Calculated properties

When ScBO<sub>3</sub> in Cmcm (temperature: 300) is calculated with r²SCAN, the c-axis κ<sub>lat</sub> at 300 K from first-principles Boltzmann transport (r²SCAN) is 17.42 W/(m·K). In experiments on ScBO3 (R-3c), the thermal conductivity is 23 W/(m K) (along c, 300 K, absolute steady-state longitudinal heat flow). We ran GGA-PBEsol on a (111)-oriented W<sub>2</sub>MoTc surface in Fm-3m and found that its specific surface energy is 3.41 J m⁻². When Al<sub>2</sub>SnSe in I-42d (temperature: 300) is calculated with Boltzmann equation in PET-MAD, on a structure that the potential relaxed and DFT didn't, the coherence (tunnelling) conductivity normalised to total κ<sub>L</sub> at 300 K (BTE, MLIP force constants) is 1.24 %, the four-phonon scattering rate normalized to the total rate for heat-carrying phonons at 300 K (BTE with MLP force constants) is 13.4 %, the κ-weighted median phonon MFP (MLIP, BTE, 300 K) is 179.0 nm, the aa component of the lattice thermal conductivity tensor at 300 K (phonon Boltzmann equation, ML interatomic potential) is 8.95 W/(m·K), the b-axis lattice thermal conductivity at 300 K (machine-learned interatomic potential, phonon BTE) is 8.95 W/(m·K) and the c-axis phonon thermal conductivity κ<sub>ph</sub> at T = 300 K (Boltzmann transport equation, MLFF) is 7.69 W/(m·K). When LiScTiB<sub>6</sub> in P6mm is calculated with r²SCAN, the ρ is 3.29 g/cm^3, the energy relative to the most stable decomposition products is 104 meV per atom, the atomisation energy per atom is 5.93 eV/atom and the total DOS at the Fermi energy is 0.28 per eV per atom. When SrPb<sub>4</sub>SeS<sub>4</sub> in I4/m is calculated with G0W0 from r²SCAN (with r²SCAN's spin-orbit coupling added), the calculated smallest direct gap from G0W0 with spin-orbit coupling is 1.38 eV and the calculated difference between the direct and fundamental band gaps (G0W0+SOC) is 0.02 eV. We ran r²SCAN on Y<sub>2</sub>O<sub>2</sub>(O<sub>2</sub>) in C2/m and found that its calculated band gap is 4.36 eV. We ran rev-vdW-DF2 on Ta<sub>2</sub>RuH in Immm and found that its ρ is 14.83 g/cm^3 and its total DOS at the Fermi energy is 0.411 per eV per atom. We ran r²SCANh on BaTa<sub>2</sub>O<sub>6</sub> in C2/m and found that its calculated band gap is 5.40 eV. Measurements on BaTa2O6 (orthorhombic) find a band gap of 4.1 eV. When HfSnO<sub>4</sub> in Pmmm is calculated with Boltzmann equation in r²SCAN, the proportion of κ<sub>L</sub> due to wave-like phonon tunnelling at 300 K (Boltzmann equation, r2SCAN) is 1.33 %, the κ<sub>L</sub> anisotropy (max/min) at 300 K from the r²SCAN phonon BTE is 1.82, the lowest principal lattice thermal conductivity at 300 K from the phonon Boltzmann equation with r2SCAN force constants is 20.46 W/(m·K), the average relative linewidth ⟨Γ/ω⟩ at 300 K from the r2SCAN phonon Boltzmann equation is 1.07 %, the κ<sub>l</sub>,avg (300 K, phonon BTE, r2SCAN) is 26.86 W/(m·K) and the direction-averaged κ<sub>L</sub> (r2SCAN, 300 K, 20 nm grains) is 8.7 W/(m·K). We ran r²SCAN+rVV10 on Sr<sub>4</sub>Sb<sub>2</sub>Te in I-42d and found that its total magnetic moment per atom is 0.00 μB/atom. We ran r²SCAN on the (110) surface of Fe3Cu2Au3 in P4/mmm and found that its specific surface energy is 1.46 J m⁻². We ran GGA-PBEsol on ThFe<sub>4</sub>Sb<sub>12</sub> in Im-3 and found that its ρ is 8.65 g/cm^3 and its energy relative to the most stable decomposition products is -55 meV per atom. We ran r²SCAN, from the optical spectrum on AlB2-type USi<sub>2</sub> and found that its ħω_p (Drude) is 3.87 eV. When Ta3W2B12 in R-3m is calculated with r²SCAN, the elastic shear modulus is 196 GPa and the elastic modulus is 487 GPa. We ran r²SCAN on CoFe2S4 in Imma and found that its total magnetic moment per atom is 0.06 μB/atom. We ran r²SCAN on ordered Hg<sub>0.2</sub>Cd<sub>0.8</sub>O in I4/m and found that its rms group velocity of electrons at the Fermi energy is 2.70 10⁵ m/s, its plasma energy along the a direction is 1.02 eV, its ħω_p,b is 1.02 eV and its ω<sub>p</sub>,c is 1.20 eV. When Sn<sub>2</sub>GeTe<sub>3</sub> in P3<sub>1</sub> is calculated with r²SCAN, the total magnetic moment per atom is 0.00 μB/atom. We ran r²SCAN, without spin-orbit coupling, over all directions on Ag<sub>2</sub>ZnSiO<sub>4</sub> in I-4 and found that its electron band mass is 0.34 m0. When Sm4MgRh in F-43m is calculated with r²SCAN, the ρ is 7.13 g/cm^3 and the total DOS at the Fermi energy is 0.70 per eV per atom. When ordered W<sub>0.5</sub>Mo<sub>0.5</sub>TeSe in P-6m2 is calculated with rev-vdW-DF2, the ρ is 8.38 g/cm^3 and the energy relative to the most stable decomposition products is 30 meV per atom. When Nb<sub>2</sub>BAs in P6<sub>3</sub>/mmc (spin-orbit: if heavy) is calculated with r²SCAN, the phonon-limited electrical resistivity at 300 K in the lowest-resistivity direction is 20.37 micro-ohm cm, the resistivity anisotropy ρ<sub>max</sub>/ρ<sub>min</sub> is 2.20, the r2SCAN Ziman electron-phonon resistivity at 77 K, SOC-corrected where applicable is 2.96 micro-ohm cm, the d ln ρ<sub>e</sub>-ph/dT at T = 300 K (r2SCAN, SOC-corrected where applicable) is 0.428 % per K, the electron Drude lifetime τ<sub>D</sub> at T = 300 K from r2SCAN, with spin–orbit correction if any is 15.8 fs and the ω<sub>p</sub> (r2SCAN + SOC correction, if any) is 3.11 eV. We ran r²SCAN on a (011)-oriented CsHgAlSe<sub>3</sub> surface in P2<sub>1</sub>/c and found that its valence band maximum below the vacuum level is 4.88 eV. We ran Boltzmann equation in r²SCAN, with H's mass set to 19 on Ca<sub>6</sub>Sn<sub>2</sub>NH in Fm-3m (temperature: 300, mass of: H, mass: 19.0) and found that its wave-like tunneling fraction of the lattice thermal conductivity at 300 K from the Boltzmann transport equation in r2SCAN with the mass of one element altered is 7.31 %, its Γ<sub>4ph</sub>/Γ<sub>total</sub> of heat-carrying phonons at 300 K (r2SCAN, BTE, mass of one element changed) is 14.9 %, its phonon MFP at 50% κ<sub>L</sub> accumulation at 300 K from the r2SCAN BTE with the atomic mass of one element modified is 17.0 nm, its κ<sub>L</sub> along a at 300 K (BTE, r2SCAN, one element's mass modified) is 3.35 W/(m·K), its phonon thermal conductivity along the b axis at T = 300 K from r²SCAN Boltzmann transport calculations with the mass of one atomic species modified is 3.35 W/(m·K) and its phonon thermal conductivity in the c direction at 300 K from the BTE with r2SCAN force constants and one element assigned a different mass is 3.35 W/(m·K). We ran r²SCAN+rVV10 on K2ZnV2O7 in P42/mnm and found that its total magnetic moment per atom is 0.00 μB/atom.